Task: estimate the PBE result for a (111)-oriented film of silver (Ag) (about 9 Å thick, with Cu for the outermost Ag).
Answer: work function 4.6 eV

Task: estimate the PBE result for a Zr substitutional on Hf in TiHfNbC<sub>3</sub> (P3m1) (11.1% Zr).
Answer: density of states within about 0.4 eV of the Fermi level 0.265 states/eV per atom

Task: estimate the LDA result for Al substituting for Si in LaPd2Si2 (I4/mmm) (under +1.5% of biaxial strain in the (001) plane, 25% Al).
Answer: density of states within about 0.4 eV of the Fermi level 0.578 states/eV per atom

Task: estimate the EAM (force field) result for NiAgCu2 (P21/m).
Answer: bulk modulus 117 GPa

Q: What does rev-vdW-DF2 give for TaMoSe<sub>3</sub>Te (P3m1) (remark: doubtful)?
A: The density of states within about 0.4 eV of the Fermi level is 0.449 states/eV per atom.

Q: What does PBEsol give for the α-sodium disulfide(10-10) surface (11.0 Å film)?
A: The calculated smallest direct gap is 1.060 eV.

In the lab, WSi2 (I4/mmm) shows a work function of 4.7 eV (300 K).
Task: estimate the PBE result for the tetragonal tungsten disilicide(110) surface (11.4 Å film).
Answer: work function 4.3 eV

Task: estimate the r2SCAN result for a N substitutional on O (site 1 of 4) in scandium tantalate (ScTaO<sub>4</sub>) (Pc) (6.25% N).
Answer: net spin moment of the cell 0.998 μB and largest spin moment on one atom 0.536 μB

Task: estimate the r2SCAN result for a freestanding sheet of ZrSnS<sub>4</sub>.
Answer: lattice constant a 3.669 Å, lattice constant b 6.443 Å, mean distance to the nearest neighbour 2.560 Å, height between the outermost atoms 2.906 Å and mean distance from Zr to its 6 nearest neighbours 2.583 Å

Task: estimate the PBEsol result for the (0001) surface of Ni2In3 (P-3m1) (10.7 Å film).
Answer: density of states within about 0.2 eV of the Fermi level 0.506 states/eV per atom

Task: estimate the PBEsol result for a neutral N monovacancy in δ′-niobium nitride (P6<sub>3</sub>/mmc) (36-atom cell).
Answer: mean outward shift of the defect site's first shell of neighbours 0.004 Å and largest shift of a host atom 0.033 Å

Q: What does PBE give for the L12 PdPt<sub>3</sub>(111) surface (9.1 Å film)?
A: The surface energy is 1.5 J/m2.

Task: estimate the LDA result for the ZrTiSi<sub>4</sub>(010) surface (Amm2) (7.2 Å film).
Answer: work function 4.6 eV

Task: estimate the PBEsol result for a Si substitutional on B in wurtzite boron nitride (1 in 18).
Answer: lattice constant a 2.564 Å, lattice constant c 4.259 Å, mean distance from the doped site to its 4 nearest neighbours 1.709 Å and change in volume per atom 3.048 %

When FeCo2Si (Fm-3m) is measured, the ordered moment is 2.6 μB (L2_1 full Heusler, for Fe, 300 K, XMCD at L2).
Q: What does PBEsol give for Heusler FeCo<sub>2</sub>Si?
A: The mean Fermi velocity is 2.670 10⁵ m/s and the largest spin moment on one atom is 2.667 μB.

Q: What does r2SCAN give for a neutral Ge vacancy (site 2 of 7) in Ge7Si5 (P3m1) (48-atom cell)?
A: The mean outward shift of the defect site's first shell of neighbours is -0.135 Å and the largest shift of a host atom is 0.277 Å.

Q: What does LDA give for the PtPdSi<sub>2</sub>(010) surface (P2<sub>1</sub>/m) (5.3 Å film)?
A: The surface energy is 1.8 J/m2.

Experimentally, undoped Si3N4 (amorphous) has a band gap of 5.0 eV (298 K).
Q: What does HSE06@PBE give for a Ge substitutional on Si in willemite-II silicon nitride (1 in 12)?
A: The calculated widest gap near the Fermi level is 5.163 eV and the calculated gap between filled and empty levels is 5.163 eV.

Task: estimate the PBE result for In substituting for Pd (next to 5 Pd and 5 Ti) in Ti3Pd5 (P4/mmm) (1 in 20).
Answer: lattice constant a 3.317 Å, lattice constant c 11.55 Å, mean distance from the doped site to its 10 nearest neighbours 2.827 Å and change in volume per atom 1.200 %

Q: What does r2SCAN give for a neutral W-on-Mo antisite in WMo (Imma) (36-atom cell)?
A: The density of states within about 0.4 eV of the Fermi level is 0.506 states/eV per atom.

Q: What does PET-MAD-S 1.6+D3(BJ) (machine-learned potential) give for the (11-20) surface of In2GaAlP4 (P3m1) (4.0 Å film)?
A: The surface energy is 0.7 J/m2.

Task: estimate the r2SCAN result for the (11-20) surface of ferroelectric LiNbO3 (R3c) (5.1 Å film).
Answer: ionization potential 6.6 eV

Q: What does HSE06@PBE give for the Ga<sub>2</sub>AlAs<sub>3</sub>(11-20) surface (P3m1) (6.1 Å film)?
A: The calculated band gap is 0.9 eV.

Q: What does r²SCAN+D3(BJ) give for Al<sub>8</sub>As<sub>3</sub>PSb<sub>4</sub> (I-4m2)?
A: The electron effective mass is 0.21 m_e.